{"formula": "Pt₂NiGe", "sg": "Fmmm, No. 69", "xc": "DFT (PBEsol)", "remark": "doubtful: the average over energy may be far from the value at the Fermi level itself, and can even change the other way", "mean density of states in a window of roughly ±0.2 eV centred on EF [states/eV per atom]": 0.390}
{"formula": "Si₄C₃Ge", "sg": "P-43m, No. 215", "case": "-3% equibiaxial strain in (001)", "xc": "r2SCAN meta-GGA", "remark": "doubtful: the k-mesh, or the interpolation on it, may be too coarse", "mean density of states in a window of roughly ±0.2 eV centred on EF [states/eV per atom]": 0.129}
{"formula": "MgScPt", "sg": "Cmcm, No. 63", "case": "-4.5% (001) biaxial strain, out-of-plane dimension fixed", "xc": "DFT (PBEsol)", "mean density of states in a window of roughly ±0.2 eV centred on EF [states/eV per atom]": 0.605, "E(ε) − E(0) [meV per atom]": 66.28, "mean biaxial stress (tension positive) [GPa]": -14.32}
{"formula": "HfSeTe", "sg": "P3m1, No. 156", "case": "external pressure of 3 GPa", "xc": "r2SCAN+D3(BJ)-ATM+SOC", "mean density of states in a window of roughly ±0.2 eV centred on EF [states/eV per atom]": 0.207}
{"formula": "α-Pt₂Si", "case": "-2% strain applied along the [001] axis", "xc": "r2SCAN meta-GGA", "mean density of states in a window of roughly ±0.2 eV centred on EF [states/eV per atom]": 0.281, "mean Fermi speed [10⁵ m/s]": 9.394, "orientationally averaged unscreened plasma frequency [eV]": 7.175, "in-plane Drude plasma frequency [eV]": 6.147, "c-axis unscreened plasma energy [eV]": 8.879, "ρ × λ (directional average) [10⁻¹⁶ Ω m²]": 10.84}
{"formula": "BaAu₂Sn", "sg": "R-3m, No. 166", "xc": "r2SCAN meta-GGA", "mean density of states in a window of roughly ±0.2 eV centred on EF [states/eV per atom]": 0.386, "mean Fermi speed [10⁵ m/s]": 8.046, "orientationally averaged unscreened plasma frequency [eV]": 5.247, "in-plane Drude plasma frequency [eV]": 6.326, "ρ × λ (directional average) [10⁻¹⁶ Ω m²]": 17.14, "ρλ perpendicular to the c-axis [10⁻¹⁶ Ω m²]": 11.94}
{"formula": "Ba₂Rh₂Zn", "sg": "R-3m, No. 166", "case": "-1.6% equibiaxial strain in (0001)", "xc": "DFT (PBEsol)", "remark": "doubtful: the cells may differ in a second way, such as a distortion that only some of them made, so their differences needn't come from the stated change", "mean density of states in a window of roughly ±0.2 eV centred on EF [states/eV per atom]": 0.880, "mean biaxial stress (tension positive) [GPa]": -0.617}
{"formula": "Al₄ZnGa", "sg": "P4/mmm, No. 123", "case": "lattice parameters set to Mg₄ZnGa values", "xc": "TM", "mean density of states in a window of roughly ±0.2 eV centred on EF [states/eV per atom]": 0.463}
{"formula": "VPt", "sg": "P4/mmm, No. 123", "xc": "HSE06 hybrid DFT", "mean density of states in a window of roughly ±0.2 eV centred on EF [states/eV per atom]": 0.429, "mean Fermi speed [10⁵ m/s]": 6.878}
{"formula": "Ca2LuWO6", "sg": "C2/m", "case": "on the lattice of Sr2LuWO6", "xc": "HISS", "mean density of states in a window of roughly ±0.2 eV centred on EF [states/eV per atom]": 0.277}
{"formula": "Sc₂ZrAl₆", "sg": "P6/mmm, No. 191", "xc": "PBEsol+SOC", "mean density of states in a window of roughly ±0.2 eV centred on EF [states/eV per atom]": 0.345}
{"formula": "Co₂B", "sg": "I4/mcm, No. 140", "case": "+0.8% equibiaxial strain in (001)", "measured": "unstrained Co2B (I4/mcm): ordered moment 0.764 μB (for Co, saturation magnetization)", "xc": "AM05+SOC", "mean density of states in a window of roughly ±0.2 eV centred on EF [states/eV per atom]": 1.130, "largest single-site spin moment (m_max) [Bohr magnetons]": 0.989, "highest atom-resolved orbital moment mL in absolute value [Bohr magnetons]": 0.037}
{"formula": "HfRh₂Co", "sg": "P4/mmm, No. 123", "xc": "TASK", "mean density of states in a window of roughly ±0.2 eV centred on EF [states/eV per atom]": 0.529, "mean Fermi speed [10⁵ m/s]": 4.685, "spin polarization near EF [%]": -54.66, "largest single-site spin moment (m_max) [Bohr magnetons]": 2.175}
{"formula": "Rh2PdZn3", "sg": "P4/mmm", "case": "at 4 GPa", "xc": "r2SCAN meta-GGA", "mean density of states in a window of roughly ±0.2 eV centred on EF [states/eV per atom]": 0.355}
{"formula": "W₂Si", "sg": "I4/mcm, No. 140", "xc": "rMS-RPBEl", "mean density of states in a window of roughly ±0.2 eV centred on EF [states/eV per atom]": 0.579}
{"formula": "TiSn₂Se₆", "sg": "P-31m, No. 162", "case": "lattice parameters set to TiSn₂S₆ values", "xc": "rVV10", "mean density of states in a window of roughly ±0.2 eV centred on EF [states/eV per atom]": 0.463}
{"formula": "CaAg₃Al₂", "sg": "Cmmm, No. 65", "xc": "vdW-DF2", "mean density of states in a window of roughly ±0.2 eV centred on EF [states/eV per atom]": 0.378}
{"formula": "Pd₇Ga", "sg": "Fm-3m, No. 225", "case": "lattice parameters set to Pd₇Sn values", "xc": "rev-vdW-DF2", "mean density of states in a window of roughly ±0.2 eV centred on EF [states/eV per atom]": 1.433}
{"formula": "Cu₂Al₃", "sg": "P-3m1, No. 164", "xc": "r2SCAN meta-GGA", "mean density of states in a window of roughly ±0.2 eV centred on EF [states/eV per atom]": 0.208, "orientationally averaged unscreened plasma frequency [eV]": 6.196, "in-plane Drude plasma frequency [eV]": 6.392, "c-axis unscreened plasma energy [eV]": 5.783, "ρ × λ (directional average) [10⁻¹⁶ Ω m²]": 13.95, "ρλ perpendicular to the c-axis [10⁻¹⁶ Ω m²]": 13.31}
{"formula": "La2NCl", "sg": "R-3m", "case": "on the lattice of La2CCl", "xc": "AM05", "mean density of states in a window of roughly ±0.2 eV centred on EF [states/eV per atom]": 0.307, "mean Fermi speed [10⁵ m/s]": 3.650}
{"formula": "Cr₂In", "sg": "I4/mmm, No. 139", "xc": "HSE06 hybrid DFT", "mean density of states in a window of roughly ±0.2 eV centred on EF [states/eV per atom]": 0.470, "mean Fermi speed [10⁵ m/s]": 5.236, "arithmetic mean of the Voigt and Reuss shear moduli [GPa]": 110.8, "Hill Young's modulus EH [GPa]": 275.4, "stiffness matrix element C11 [GPa]": 348.3, "stiffness matrix element C12 [GPa]": 100.2}
{"formula": "NiZnAs", "sg": "P4/nmm, No. 129", "xc": "r2SCAN meta-GGA", "mean density of states in a window of roughly ±0.2 eV centred on EF [states/eV per atom]": 0.426, "orientationally averaged unscreened plasma frequency [eV]": 4.877, "in-plane Drude plasma frequency [eV]": 5.079, "c-axis unscreened plasma energy [eV]": 4.446, "ρ × λ (directional average) [10⁻¹⁶ Ω m²]": 11.72, "ρλ perpendicular to the c-axis [10⁻¹⁶ Ω m²]": 11.09}
{"formula": "HfSn₂Se₅Te", "sg": "Cm, No. 8", "xc": "r2SCAN+rVV10", "mean density of states in a window of roughly ±0.2 eV centred on EF [states/eV per atom]": 0.218}
{"formula": "CrB-type NbB", "sg": "Cmcm", "case": "+3% biaxial strain in the (010) plane", "xc": "HSE06 hybrid DFT", "mean density of states in a window of roughly ±0.2 eV centred on EF [states/eV per atom]": 0.199, "mean Fermi speed [10⁵ m/s]": 6.050, "E(ε) − E(0) [meV per atom]": 39.60, "mean biaxial stress (tension positive) [GPa]": 17.79}
{"formula": "ZrAlSe", "sg": "P4/nmm, No. 129", "xc": "DFT (PBEsol)", "mean density of states in a window of roughly ±0.2 eV centred on EF [states/eV per atom]": 0.493, "stiffness matrix element C11 [GPa]": 129.9, "stiffness matrix element C12 [GPa]": 144.5, "stiffness matrix element C13 [GPa]": 66.27, "stiffness matrix element C33 [GPa]": 160.9, "stiffness matrix element C44 [GPa]": 59.07}
{"formula": "YMn₂Zn", "sg": "R3m, No. 160", "xc": "vdW-DF2", "mean density of states in a window of roughly ±0.2 eV centred on EF [states/eV per atom]": 0.771, "mean Fermi speed [10⁵ m/s]": 2.569, "largest single-site spin moment (m_max) [Bohr magnetons]": 0.000}
{"formula": "Mo", "case": "+1.6% equibiaxial strain in (111)", "xc": "HSE06 hybrid DFT", "mean density of states in a window of roughly ±0.2 eV centred on EF [states/eV per atom]": 0.449, "mean Fermi speed [10⁵ m/s]": 9.499}
{"formula": "LuGeS", "sg": "P4/nmm", "xc": "r2SCAN+SOC", "mean density of states in a window of roughly ±0.2 eV centred on EF [states/eV per atom]": 0.268}
{"formula": "YHfAl₆", "sg": "P-6m2, No. 187", "xc": "r2SCAN meta-GGA", "mean density of states in a window of roughly ±0.2 eV centred on EF [states/eV per atom]": 0.259}
{"formula": "phi-AgIn2", "sg": "I4/mcm", "case": "-2% biaxial strain in the (001) plane", "xc": "TASK", "mean density of states in a window of roughly ±0.2 eV centred on EF [states/eV per atom]": 0.337}
{"formula": "ZrNi2Zn3", "sg": "P6/mmm", "xc": "DFT (PBEsol)", "mean density of states in a window of roughly ±0.2 eV centred on EF [states/eV per atom]": 0.662, "arithmetic mean of the Voigt and Reuss shear moduli [GPa]": 68.71, "Hill Young's modulus EH [GPa]": 179.0, "stiffness matrix element C11 [GPa]": 238.4, "stiffness matrix element C12 [GPa]": 113.7, "stiffness matrix element C13 [GPa]": 98.32}
{"formula": "CoAgTe₄", "sg": "P2/m, No. 10", "xc": "r2SCAN meta-GGA", "mean density of states in a window of roughly ±0.2 eV centred on EF [states/eV per atom]": 0.394}